| Crystal | Space group | System | Functional | Result | lab value |
|---|---|---|---|---|---|
| LuS<sub>2</sub> | C2/m | - | vdW-DF3-opt2 | net moment 0.0 μB/atom | - |
| HgAs | P-3m1 | - | HSE06 | theoretical least direct gap 1.29 eV | - |
| Sc2WC2N | P-3m1 | gap: HSE06, wavelength: 248, period: 100, width: 30, height: 150 | Meep, on r2SCAN | wire-grid extinction ratio at 248 nm 42.3 dB; wire-grid transmittance at 248 nm 40 % | - |
| CoNiBe<sub>2</sub> | Fm-3m | - | r²SCAN | shear modulus 144 GPa; Young's modulus 352 GPa | - |
| Sn7Ir3O20 | Cmmm | - | r²SCAN | net moment 0.0 μB/atom | - |
| Na<sub>3</sub>InAs<sub>2</sub> | Ibam | - | r2SCAN+rVV10 | volume 25 Å³/atom | Na3InAs2 (P21/c): volume 23.91 Å³/atom (diffraction) |
| In2BiSe | I41/amd | - | r2SCAN+rVV10, from the Fermi surface | mean plasma frequency 5.06 eV | - |
| Ag3Au3Nb2Te8 | R3m | temperature: 300 | Boltzmann equation in r2SCAN+rVV10 | mean lattice thermal conductivity at 300 K by the Boltzmann equation in r2SCAN 1.97 W/(m K); lattice thermal conductivity in its worst direction at 300 K by the Boltzmann equation in r2SCAN 1.95 W/(m K); ratio of the best direction's lattice thermal conductivity to the worst's at 300 K by the Boltzmann equation in r2SCAN 1.02; mean width of the phonons, as a share of their frequency, at 300 K by the Boltzmann equation in r2SCAN 2.40 %; share of the lattice thermal conductivity that is tunnelling between modes at 300 K by the Boltzmann equation in r2SCAN 2.72 % | - |